First-principles data

We ran PET-OMat (a learned potential that was trained on PBE), at its own relaxed structure and not DFT's on Fe2P-type dinickel phosphide and found that its E_f is -0.51 eV atom⁻¹. As measured, it has a formation enthalpy of -184.9 kJ/mol (hexagonal, 298 K).
We ran AM05 on C15 GdFe2 and found that its E_f is -0.04 eV atom⁻¹. Measurements on it find a formation enthalpy of -34.79 kJ/mol (298 K, solution calorimetry in molten Al).